Computed values

Calculations on a (110)-oriented film of NiFe (about 9 Å thick ({100} on the underlying cubic axes), with Mn for the outermost Fe) with GGA-PBE yield a net magnetic moment μ of 1.88 μ_B/atom. With WC, we obtain for TaFe [Pm3̄m] a net magnetic moment μ of 0.43 μ_B/atom. Calculations on VAu₄ [I4/m] with GGA-PBE yield a net magnetic moment μ of 0.40 μ_B/atom. As measured, VAu4 (I4/m) has a saturation moment per atom of 0.2 μB (0 K, approximate value, ordered alloy). With DFT-LDA, we obtain for CoFe (110) [Pm3̄m] (7.8 Å film) a net magnetic moment μ of 2.13 μ_B/atom. Calculations on PtNi₆ (100) [C2/m] (5.0 Å film) with GGA-PBE yield a net magnetic moment μ of 0.67 μ_B/atom. Calculations on the (100) surface of O'3-NaNiO2 [C2/m] (5.0 Å film) with GGA-PBEsol yield a net magnetic moment μ of 0.25 μ_B/atom. With GGA-PBEsol, we obtain for Co₂Ni₃ (001) [Immm] (12.2 Å film) a net magnetic moment μ of 1.07 μ_B/atom. Calculations on a (110)-oriented film of NiAl (about 8 Å thick, with Mn for the outermost Al) with GGA-PBE yield a net magnetic moment μ of 1.06 μ_B/atom. With rev-vdW-DF2, we obtain for MnNiAl₂ [P4/mmm] a net magnetic moment μ of 0.49 μ_B/atom. Measurements on Ni0.5Mn0.5Al (alloy, Pm-3m) find a saturation moment per atom of 0.385 μB (4 K, vibrating sample magnetometry). With DFT-LDA, we obtain for VPBr [P3m1] a net magnetic moment μ of 0.34 μ_B/atom. Calculations on MgNiO₂ (112̄0) [R3̄m] (7.4 Å film) with GGA-PBE yield a net magnetic moment μ of 0.40 μ_B/atom. Calculations on FeAlF₅ [Immm] with DFT-LDA yield a net magnetic moment μ of 0.57 μ_B/atom. Calculations on Fe₃Si (110) [Fm3̄m] (7.8 Å film) with GGA-PBEsol yield a net magnetic moment μ of 1.44 μ_B/atom. With DFT-LDA, we obtain for a (101̄0)-oriented film of CrTe (about 10 Å thick, with S for the outermost Te) a net magnetic moment μ of 1.82 μ_B/atom. With GGA-PBE, we obtain for the (11-20) surface of L11 PtCo [R-3m] (4.1 Å film) a net magnetic moment μ of 1.21 μ_B/atom. With r2SCAN+rVV10, we obtain for CoC2N2S2 [C2/m] a net magnetic moment μ of 0.14 μ_B/atom. With GGA-PBE, we obtain for B2 FeAl (110) (6.1 Å film) a net magnetic moment μ of 0.81 μ_B/atom. Calculations on CoNi [Fd-3m] with GGA-PBEsol yield a net magnetic moment μ of 1.13 μ_B/atom. When CoNi (Fm-3m) is measured, the saturation moment per atom is 1.2 μB (extrapolated to 0 K and infinite field, magnetic induction). With DFT-LDA, we obtain for Mn₂Sb [P4/nmm] (remark: not the ground state) a net magnetic moment μ of 1.48 μ_B/atom. In the lab, it shows a net moment of 0.58 μB/atom (roughly, on a bulk sample). Calculations on MoNiSi (110) [F4̄3m] (5.9 Å film) with BLYP yield a net magnetic moment μ of 0.19 μ_B/atom. Calculations on KCoMnAs₂ (100) [I4̄m2] (5.7 Å film) with GGA-PBEsol yield a net magnetic moment μ of 0.70 μ_B/atom. Calculations on Fe₂As (100) [P4/nmm] (7.1 Å film) with GGA-PBEsol yield a net magnetic moment μ of 1.46 μ_B/atom. Calculations on the (11-20) surface of GdAgS2 [R3m] (8.8 Å film) with GGA-PBE yield a net magnetic moment μ of 1.75 μ_B/atom. Calculations on a (111)-oriented film of Fe₃Ni (about 8 Å thick, with Pt for the outermost Fe) with GGA-PBE yield a net magnetic moment μ of 1.31 μ_B/atom. Calculations on rock-salt HoN (001) (4.8 Å film) with DFT-LDA yield a net magnetic moment μ of 1.99 μ_B/atom. With DFT-LDA, we obtain for D03-ordered Fe₃Al a net magnetic moment μ of 1.42 μ_B/atom. When it is measured, the saturation moment per atom is 1.3 μB. Calculations on Fe₃NiB₂ (110) [Fmm2] (7.2 Å film) with GGA-PBE yield a net magnetic moment μ of 1.08 μ_B/atom. Calculations on MnNbAs₂ [P3̄m1] with GGA-PBE yield a net magnetic moment μ of 0.73 μ_B/atom. With GGA-PBE, we obtain for Rh₂Co₄Ni (100) [Imm2] (6.5 Å film) a net magnetic moment μ of 1.27 μ_B/atom. Calculations on α-Sr₂VO₄ (001) [I4/mmm] (12.6 Å film) with r2SCAN meta-GGA yield a net magnetic moment μ of 0.14 μ_B/atom. With GGA-PBEsol, we obtain for the (010) surface of FeNiF4 [Cmmm] (6.7 Å film) a net magnetic moment μ of 1.00 μ_B/atom. Calculations on Ni₃Fe (100) [Pmmn] (8.1 Å film) with GGA-PBE yield a net magnetic moment μ of 1.21 μ_B/atom.